DFT-PBE gives ZrTi2O6 (space group C222) a calculated band gap E_g of 3.63 eV.
PET-MAD-S 1.6 (machine-learned potential) predicts that Sr2TiSnO6 (space group P4/mmm) (at 2 GPa) has a cell volume per atom of 12.5 A^3/atom.
Tersoff (force field) gives wurtzite gallium(III) arsenide (space group P6_3mc) a cell volume per atom of 22.6 A^3/atom. Experiment gives GaAs (F-43m) a volume of 22.59 Å³/atom (diffraction).
WC predicts that cubic perovskite lead titanium oxide (at 8 GPa) has a cell volume per atom of 11.6 A^3/atom. As measured, PbTiO3 (P4mm) at ambient pressure has a volume of 12.66 Å³/atom (90 K, diffraction).
DFT-PBEsol predicts that Rh3Re (space group P6_3/mmc) has a density of states within about 0.2 eV of the Fermi energy of 1.134 states/eV per atom.
RPBE predicts that Al2PAs (space group P3m1) (uniaxial strain ∥ [0001]: +1%) has a reciprocal of the direction-averaged inverse hole effective mass of 0.344 m₀, an energy difference ΔE with respect to the unstrained lattice of 0.927 meV/atom and a uniaxial tensile stress (negative in compression) of 1.321 GPa.
DFT-PBE gives B4N3As (space group Cm) (at the lattice parameters of B4N3P) a calculated band gap E_g of 0.00 eV.
r2SCAN+rVV10 predicts that IrRuO4 (space group P-42_1m) (-3% (110) biaxial strain) has a density of states within about 0.4 eV of the Fermi energy of 0.444 states/eV per atom.